Calculated properties

| Compound | Symmetry | Case | experiment | Theory | Remark | Result |
|---|---|---|---|---|---|---|
| Sn₂WO₅ | C2/m | lattice parameters set to Pb₂WO₅ values | - | HSE06@PBE | - | calculated smallest direct gap 3.710 eV |
| Sr2IrMnO6 | P21/c | - | - | PBE+U | - | largest spin moment on one atom 4.430 μB |
| B2 TiPt | Pm-3m | - | - | PET-OMat-S (machine-learned potential) | - | elastic constant C11 158.8 GPa; elastic constant C12 188.4 GPa; elastic constant C44 43.91 GPa |
| Cd₂SeTe | Cm | -1% (001) biaxial strain | - | PBEsol | - | energy relative to the unstrained cell 1.760 meV/atom; mean in-plane stress, positive in tension -0.785 GPa |
| Cu2O | Pn-3m | +4.5% biaxial strain in the (001) plane | - | PET-OMAD-S+D3(BJ) (machine-learned potential) | - | lowest optical phonon at the zone centre (negative if imaginary) 67.01 cm⁻¹ |
| SnSiO4 | F-43m | at 2 GPa | - | PBEsol | - | mean electron mass 0.49 electron masses |
| Sb4SeTe5 | C2/m | -1.5% uniaxial strain along [100], other dimensions held | - | PET-OMAD-S (machine-learned potential) | - | energy relative to the unstrained cell 0.989 meV/atom; uniaxial stress, positive in tension -0.719 GPa |
| LiScMn2O4 | Pmmm | - | - | HSE06 | - | net moment 0.00 μB per atom |
| W₂MoC₃ | P-6m2 | uniaxial strain ε = +1% along [11-20] | - | r2SCAN | - | volume 10.5 Å³ per atom |
| HfTeF₂ | P4/mmm | +1% (001) biaxial strain | - | PBEsol | - | strain normal to the (001) plane -0.088 % |
| fluorite-type tin dioxide | Fm-3m | - | SnO2 (tetragonal, P42/mnm): formation enthalpy = -581 kJ/mol (293 K) | revPBE | doubtful: it includes the strain energy of another functional's geometry | energy of formation -1.14 eV per atom |
| PtInSn | F-43m | uniaxial strain ε = +1.2% along [001] | - | PET-MAD-S 1.6 (machine-learned potential) | - | volume 22.1 Å³ per atom |
| NiFe | R-3m | - | Fe0.5Ni0.5 (alloy, Fm-3m): saturation moment per atom = 1.65 μB (magnetisation) | r2SCAN | - | net moment 1.71 μB per atom |
| niobium | Fm-3m | - | - | PBEsol | doubtful: the cell is unstable against strain in DFT | elastic constant C11 -26.78 GPa; elastic constant C12 277.3 GPa; elastic constant C44 -63.06 GPa |
| TaWMo2N4 | P3m1 | - | - | PBE | doubtful: it includes the strain energy of another functional's geometry | energy of formation -0.47 eV per atom |
| TiSnNbTe₆ | Cm | - | - | PBE+D3(BJ) | - | mean distance from the Te site to its 3 nearest neighbours 2.841 Å |